DFT results

r2SCAN meta-GGA gives tetragonal Zn₅Se₄Te (space group I-4m2) (+2% isotropic strain within the (100) plane) a volume of 24.5 Å³/atom.

BLYP gives monoclinic Cs₂AcLaS₃O (space group Pm) a hole mass (harmonic mean over directions) of 0.973 m_e.

HSE06 hybrid DFT gives trigonal NaRhS₂ (space group P-3m1) a calculated band gap of 2.14 eV.

DFT (PBEsol) predicts that Zn3Se2Te (space group I-4m2) has a volume of 24.2 Å³/atom.

r2SCAN+SOC predicts that HfVPt2 (space group Imma) has an energy of formation of -0.62 eV/atom.

r2SCAN meta-GGA predicts that GdPd2In (space group Fm-3m) (+2% biaxial strain in the (001) plane) has a volume of 19.9 Å³/atom. When unstrained GdPd2In (Fm-3m) is measured, the volume is 19.27 Å³/atom (diffraction).

r2SCAN meta-GGA predicts that triclinic CuAgIn₂Se₂Te₂ (space group P1) has a calculated smallest direct gap of 0.273 eV.

r2SCAN+SOC predicts that monoclinic Rb₂CsKAg₄Te₄ (space group C2/m) has a volume of 34.9 Å³/atom.

SG4 gives Ca2Pd2Si (space group Immm) (on the lattice of La2Pd2Si) (remark: doubtful) a density of states within about 0.2 eV of the Fermi level of 0.540 states/eV per atom.

DFT (PBEsol) predicts that tetragonal GaNbO₄ (gallium niobate) (space group I-4) (uniaxial [110] strain of +2%) has a lattice constant a of 5.998 Å, a lattice constant c of 8.359 Å, a density of 2.504 g/cm³, a mean distance to the nearest neighbour of 1.824 Å, a shortest distance from O to its first shell of neighbours of 1.823 Å and a longest distance from O to its first shell of neighbours of 1.833 Å.

r2SCAN meta-GGA gives MgZnCuInS4 (space group I-4) (+4.5% shear strain between [001] and [110]) (remark: without LO-TO splitting) a top optical phonon of 355 cm-1.

r2SCAN+D3(BJ)-ATM predicts that BaSrS2O8 (space group P-3m1) has an energy of formation of -2.42 eV/atom.